Simulation summary

tetragonal NiK3O2 (space group No. 136), -3% (110) biaxial strain
functional: MGGAC
remark: doubtful: the average over energy may be far from the value at the Fermi level itself, and can even change the other way
electronic density of states near the Fermi level (within about 0.4 eV): 0.244 states/eV per atom

La4PdO7 (space group C2/m)
functional: HSE
unit-cell parameter a: 13.35 Å
b-axis lattice constant: 4.046 Å
c-axis length: 9.348 Å
calculated density: 6.971 g/cc
average nearest-neighbor distance: 2.228 Å
interaxial angle β in the conventional cell: 133.1 degrees
lab value: a = 13.469, b = 4.026, c = 9.448 Å (diffraction, on the paper's own axes)

orthorhombic Cu5AuAg2 (space group No. 74)
functional: EAM (force field)
G_H: 23.03 GPa
Young's modulus (Voigt–Reuss–Hill average): 64.84 GPa
maximum zone-centre vibrational frequency of the computational cell: 216.0 cm^-1
relative energy E_rel (reference: Cmmm ordering): -11.07 meV/atom
Hill-averaged Poisson ratio: 0.408
aggregate compressional wave velocity V_P: 3.714 km s⁻¹

trigonal Al4CuNi (space group No. 156)
functional: MS-B86bl
volume per atom: 14.1 Å^3/atom

Ir8Ni3 (space group C2/m), at 7.5 GPa
functional: WC
electronic density of states near the Fermi level (within about 0.4 eV): 1.161 states/eV per atom

tetragonal Pd5Pt2Fe7 (space group No. 123)
functional: GGA-PBEsol
electronic density of states near the Fermi level (within about 0.4 eV): 0.739 states/eV per atom
DOS spin polarization near E_F: -52.09 %
maximum atom-resolved spin moment: 2.888 Bohr magnetons

hexagonal manganese disulfide (space group No. 186)
functional: LDA+SOC
magnetic moment: 0.89 Bohr magnetons per atom

rhombohedral SnB2VO6 (space group No. 148), uniaxial strain ε = -2.4% along [0001]
functional: GGA-PBEsol
electronic density of states near the Fermi level (within about 0.2 eV): 0.496 states/eV per atom
DOS spin polarization near E_F: 100 %
maximum atom-resolved spin moment: 0.849 Bohr magnetons
energy difference ΔE with respect to the unstrained lattice: 1.577 meV/atom
σ_uniaxial (tensile > 0): -1.966 GPa

orthorhombic Cd2Y (space group No. 63)
functional: LDA
electronic density of states near the Fermi level (within about 0.2 eV): 0.588 states/eV per atom

monoclinic Pt5Pd3Cr2 (space group No. 6), NM calculation
functional: r2SCAN+rVV10
volume per atom: 14.2 Å^3/atom

trigonal BiSb5Se6Te3 (space group No. 156)
functional: HSE06+D3
volume per atom: 29.0 Å^3/atom

orthorhombic rhenium tetrachloride (space group No. 65)
functional: rev-vdW-DF2
magnetic moment: 0.00 Bohr magnetons per atom

Sr3CaZn4O8 (space group Pm)
functional: SevenNet-l3i5 (machine-learned potential)
volume per atom: 13.9 Å^3/atom

orthorhombic AuK4H3 (space group No. 69)
functional: r2SCAN50
computed band gap E_g: 4.71 eV

cubic Na3TeF (space group No. 221), +1% (001) biaxial strain
functional: HSE
volume per atom: 20.9 Å^3/atom

tetragonal Ni4Pt3Mn (space group No. 123)
functional: GGA-PBEsol
remark: not the ground state
electronic density of states near the Fermi level (within about 0.2 eV): 1.453 states/eV per atom
DOS spin polarization near E_F: -20.09 %
maximum atom-resolved spin moment: 3.307 Bohr magnetons
magneto-crystalline anisotropy energy per atom (positive values indicate an easy axis): 0.288 meV/atom
MCA energy density (+ easy axis, − easy plane): 3.686 MJ/m³
orbital moment of the most magnetic element: 0.005 Bohr magnetons

monoclinic ordered LiSn0.5Ge0.5S2 (space group No. 8), -1.5% (100) biaxial strain
functional: HSE
computed band gap E_g: 2.73 eV

C4H8N2O2Se (space group P-1), -1.5% uniaxial strain along [010]
functional: HSE06+D3
computed band gap E_g: 3.36 eV

monoclinic SnIn7Pt4Rh2 (space group No. 6), uniaxial strain ε = -0.8% along [100]
functional: r²SCAN
longest Rh–X distance (X = first-shell neighbor): 2.787 Å
mean ε_trans: 0.365 %

CsRb3Rh2Sb4 (space group Amm2)
functional: GGA-PBEsol
remark: doubtful
electronic density of states near the Fermi level (within about 0.2 eV): 0.462 states/eV per atom

rhombohedral Al2GaB2As5 (space group No. 160)
functional: r²SCAN
volume per atom: 19.1 Å^3/atom

orthorhombic YbCs2BrCl3 (space group No. 67)
functional: mTASK
remark: 4f levels left out
computed band gap E_g: 7.98 eV

trigonal Cd3Mg3SSe5 (space group No. 156)
functional: PET-OMat-S (machine-learned potential)
volume per atom: 27.7 Å^3/atom

tetragonal CrBaLi2O4 (space group No. 121), constrained to the Li2SrCrO4 lattice
functional: OFR2
magnetic moment: 0.25 Bohr magnetons per atom

tetragonal ordered MnGe0.5Sn0.5 (space group No. 123), constrained to the Mn2GeAl lattice
functional: HSE
electronic density of states near the Fermi level (within about 0.2 eV): 0.331 states/eV per atom
DOS spin polarization near E_F: -42.86 %
maximum atom-resolved spin moment: 2.866 Bohr magnetons

tetragonal ordered Hf0.5Zr0.5IrCoIn (space group No. 115), -0.8% (001) biaxial strain
functional: GGA-PBEsol
electronic density of states near the Fermi level (within about 0.2 eV): 0.402 states/eV per atom
DOS spin polarization near E_F: 54.66 %
maximum atom-resolved spin moment: 0.957 Bohr magnetons
magneto-crystalline anisotropy energy per atom (positive values indicate an easy axis): -0.059 meV/atom
MCA energy density (+ easy axis, − easy plane): -0.593 MJ/m³
orbital moment of the most magnetic element: 0.023 Bohr magnetons

palladosilicide (palladium silicide), -1% (10-10) biaxial strain
functional: GGA-PBEsol
electronic density of states near the Fermi level (within about 0.2 eV): 0.202 states/eV per atom
energy difference ΔE with respect to the unstrained lattice: 1.695 meV/atom
average of the two in-plane principal stresses (tension taken as positive): -1.994 GPa

triclinic C8H12Cl4N4O2V2 (space group No. 2), P = 0.5 GPa
functional: SCAN+rVV10
magnetic moment: 0.06 Bohr magnetons per atom

rutile tin dioxide
functional: rigid-ion Morse (force field)
G_H: 116.7 GPa
Young's modulus (Voigt–Reuss–Hill average): 296.1 GPa
total energy with respect to the Pbca structure: -60.45 meV/atom
Hill-averaged Poisson ratio: 0.269
aggregate compressional wave velocity V_P: 7.277 km s⁻¹
speed of sound (shear waves, polycrystal): 4.091 km s⁻¹
lab value: shear modulus 98 GPa (polycrystal, ultrasonic), Young's modulus 262 GPa (single crystal, Voigt-Reuss-Hill average of ultrasonic elastic constants), Poisson's ratio 0.291 (polycrystal, 293 K), longitudinal speed of sound 6.95 km/s (cassiterite, mean value for mineral), transverse speed of sound 3.81 km/s

triclinic InBrI2 (space group No. 2), P = 4 GPa
functional: HSE06+D3
unit-cell parameter a: 7.103 Å
b-axis lattice constant: 6.663 Å
c-axis length: 6.996 Å
calculated density: 5.755 g/cc
average nearest-neighbor distance: 2.630 Å
average of the 4 shortest interatomic distances from the In site: 2.694 Å

trigonal Zn2Rh3Sb (space group No. 164), uniaxial strain ε = -1.6% along [11-20]
functional: r²SCAN
volume per atom: 14.5 Å^3/atom

trigonal WTaS2Se2 (space group No. 164)
functional: r2SCAN+D3(BJ)
single-crystal elastic constant C33: 59.61 GPa
single-crystal elastic constant C44: 12.82 GPa
Hill-averaged Poisson ratio: 0.242